Calculated properties

Compound  Symmetry  Case  Functional  Remark  Result  experimental value
low quartz (SiO2)  -  potassium-aluminum pair (K(i)–Al(Si))  r2SCAN  the host may rearrange around Al_Si–K_i(-2); some electrons of Al_Si–K_i(-2) may be the host's own; the host may rearrange around K_i(-1)  binding energy for Al(Si)[-] + K(i)[-] -> (Al(Si)-K(i))[2-] (positive if bound) 0.00 eV  -
MgTe  P42/mnm  (001) surface, ending in MgTe over MgTe  r²SCAN+rVV10  -  surface energy 0.5 J m⁻²  -
orthorhombic Y2TiO5  -  substitutional magnesium impurity at the yttrium site (Mg(Y)), on the 4c site with fractional coordinates (0.12, 0.25, 0.22)  r²SCAN with HSE06 band edges  -  ZPL position for electron capture by a center of charge 0 3.94 eV; d_FC (electron capture, initial charge state 0) 1.07 eV; average vibrational quantum for electron capture by a centre of charge 0 66 meV; lower limit on the Huang–Rhys factor for electron capture by a center of charge 0 16.3; classical electron capture barrier for charge state 0 1.91 eV; vertical emission energy for radiative electron capture by the 0 state 2.87 eV  -
monoclinic HfO2  P21/c  La on Hf's site next to interstitial Li  HSE06  some electrons of La_Hf–Li_i(-1) may be the host's own  net spin magnetic moment m_s at defect charge -1 1 μ_B  -
Ag1 In3 P2 Se2  P-4m2, no. 115  substitutional nitrogen impurity at the selenium site (N(Se))  HSE06  -  acceptor ionization energy (-/0) 0.53 eV; charge-state transition level (-/0) under the CBM 0.41 eV  -
Mo1 O3  Pnma, no. 62  -  r²SCAN+rVV10  -  exfoliation energy 25.0 meV/Å^2; energy per atom required to isolate a layer from the bulk 45 meV/atom; ionisation energy I of the free-standing layer 8.85 eV; electron affinity of the monolayer 6.65 eV  -
pyrite-type SnO2 (110)  Pa-3, no. 205  top layer O, then Sn2O2  r2SCAN  -  O surface-atom displacement along the outward normal, referenced to the slab center 0.12 angstrom  -
Ag2 B1 In1 S4  I-4, no. 82  substitutional tin impurity at the indium site (Sn(In))  HSE06  further charges may be stable  charge-state transition level (-/+) referenced to the VBM 1.54 eV; charge-state transition level (-/+) under the CBM 0.61 eV  -
Ba2 Bi2 Zn1 (130)  Ibam, no. 72  top layer Ba, then Bi and BaBi, from the bulk band edges  HSE06  -  electron affinity χ 2.2 eV  -
β-Ga2O3  C2/m  Al on Ga's site next to interstitial O  HSE06  the host may rearrange around Al_Ga–O_i(+2)  binding energy for Al(Ga)[0] + O(i)[+] + h⁺ -> (Al(Ga)-O(i))[2+] (positive if bound) 0.24 eV  -
Ag2 Cd1 Si1 Te4  I-42m, no. 121  substitutional cobalt impurity at the cadmium site (Co(Cd)), in the growth limit that most favours this defect  r²SCAN+rVV10 with HSE06 band edges  -  formation energy in the +1 charge state with the Fermi level at the valence band maximum 1.02 eV; formation energy in the 0 charge state with the Fermi level at the valence band maximum 1.03 eV; formation energy in the -1 charge state with the Fermi level at the valence band maximum 1.91 eV; formation energy in the -2 charge state with the Fermi level at the valence band maximum 3.85 eV  -
Au0.746Ag0.254  Fm-3m, no. 225  random substitutional alloy  r2SCAN  -  mixing energy -43.8 meV/atom; ΔH_mix/[x(1 − x)] -0.231 eV per shared site; mass density 16.58 g/cm3; (V − V_Vegard)/V_Vegard -0.1 %  -
Cu1 Ga3 La1 (101)  I4mm, no. 107  top layer Ga, then Cu  r2SCAN  -  workfunction 4.5 eV  -
Ba2YAlSe5  P-1  Se vacancy, site 2i at 0.01 0.76 0.51  r²SCAN+rVV10 with HSE06 band edges  further charges may be stable  ZPL (h⁺ capture at q = +1) 1.28 eV; Franck–Condon shift for hole capture at charge +1 1.23 eV; mean phonon energy ħω for hole capture at q = +1 20 meV; lower bound on the Huang–Rhys factor S for hole capture in charge state +1 61.4; classical NMP hole-capture barrier (initial charge state +1) 0.00 eV  -
O4 Sn3  P42/mbc, no. 135  substitutional chlorine impurity at the oxygen site (Cl(O)), Wyckoff position 8g (0.33, 0.83, 0.25), chemical potential limit giving the lowest defect formation energy  r²SCAN with HSE06 band edges  -  formation energy in the +1 charge state with the Fermi level at the valence band maximum 0.22 eV; formation energy in the 0 charge state with the Fermi level at the valence band maximum 2.18 eV; formation energy in the -1 charge state with the Fermi level at the valence band maximum 3.74 eV  -
Fe1 Pd7 (114)  I4/mmm, no. 139  top layer Fe1 Pd7, then Fe1 Pd7  r2SCAN  -  scalar surface stress ½ Tr f (positive if tensile) 2.2 N/m  -
S3 Sb2  P-1, no. 2  substitutional fluorine impurity at the sulfur site (F(S)), 2i site at (0.06, 0.09, 0.38), under the growth conditions most favorable for the defect  r²SCAN+rVV10 with HSE06 band edges  -  defect formation energy with E_F halfway between the VBM and CBM 0.75 eV  -
PdGeS3  C2/m  neutral Ge vacancy, Ge-rich  r²SCAN+rVV10  ends as S on Ge's site beside a vacancy of S  change in total magnetic moment 0.0 μ_B  -
Fe2 O7 Rb8 (010)  P21/c, no. 14  top layer Rb, then Rb, O, FeO2, Rb, Rb, O, Rb, Rb, FeO2, O, Rb, Rb, Rb, Rb, O, FeO2, Rb and Rb, from the bulk band edges  r²SCAN+U  -  valence band maximum below the vacuum level 1.9 eV  -
Mn  I-43m, no. 217  strontium dissolved at low concentration  r2SCAN  it replaces Mn  solution energy E_sol (elemental solute reference) 2.19 eV; ΔV 28.8 Å³ per solute atom; solute magnetic moment 0.1 μ_B  -
Ga8SbAs7  F-43m  O on As's site, site 24g at 0.0 0.25 0.25, in the growth that favours it most  r²SCAN with HSE06 band edges  -  defect formation energy with E_F halfway between the VBM and CBM 2.38 eV  -
Cs3 Pm1 Pr2 S6  C2/m, no. 12  -  r²SCAN+rVV10  -  volume per atom 31 Å^3/atom  -
C3 Co1 N3 Sr3  P63/m, no. 176  missing nitrogen atom (v(N))  r²SCAN with HSE06 band edges  -  ZPL position for electron capture by a center of charge +1 1.10 eV; d_FC (electron capture, initial charge state +1) 0.50 eV; average vibrational quantum for electron capture by a centre of charge +1 70 meV; lower limit on the Huang–Rhys factor for electron capture by a center of charge +1 7.2; classical electron capture barrier for charge state +1 0.18 eV; vertical emission energy for radiative electron capture by the +1 state 0.60 eV  -
H8 O8 Sn1 Sr2 (100)  P21/c, no. 14  top layer H (out of OH), then O, H, O (out of OH) and Sr, from the bulk band edges  r2SCAN  -  electron affinity χ 1.8 eV  -
Mo0.881Cr0.119Si2  P6222, no. 180  random substitutional alloy  r2SCAN  -  average first-neighbour Mo–Si interatomic distance 2.61 angstrom; average first-neighbour Cr–Si interatomic distance 2.56 angstrom  -
Al1 Nb1 O5 Sr1 (110)  C2/c, no. 15  top layer Al, then O, from the bulk band edges  HSE06  -  electron affinity χ 4.8 eV  -
Al3 Pt5 (100)  Pbam, no. 55  top layer Pt, then Al  r2SCAN  -  workfunction 4.8 eV  -
Sr3B2S6  C2/c  Li on Sr's site, site 4e at 0 0.02 0.25, in the growth that favours it most  r²SCAN with HSE06 band edges  -  defect formation energy with E_F halfway between the VBM and CBM 0.06 eV  -
Ba1 Mn2 O5 Y1 (001)  P4/mmm, no. 123  top layer BaO, then Mn and, on the other side, top layer Mn, then 2 O  r2SCAN  -  average surface formation energy 0.89 J m⁻²; mean tensile surface stress averaged over in-plane directions 1.8 N/m  -
Sr2Mg0.25Ca0.75WO6  I4/m, no. 87  random substitutional alloy  r2SCAN  The cell didn't keep the structure that is given, since the atoms of one kind of site moved 0.35 Å together, so its values are those of a distorted form  mixing energy 2.1 meV/atom; ΔH_mix/[x(1 − x)] 0.114 eV per shared site; mass density 6.04 g/cm3; (V − V_Vegard)/V_Vegard 0.4 %  -
Ir1 S1 Si1  P21/c, no. 14  substitutional phosphorus impurity at the sulfur site (P(S))  r²SCAN with HSE06 band edges  -  acceptor ionization energy (-/0) 0.21 eV; charge-state transition level (-/0) under the CBM 1.61 eV  -
SrTiO3  P21/m  (11-1) surface, ending in O over 2 O, from the bulk band edges  r2SCAN  -  valence band maximum below the vacuum level 6.4 eV  SrTiO3 (cubic perovskite, Pm-3m): ionisation energy = 7.5 eV ((001) face, photoelectron spectroscopy)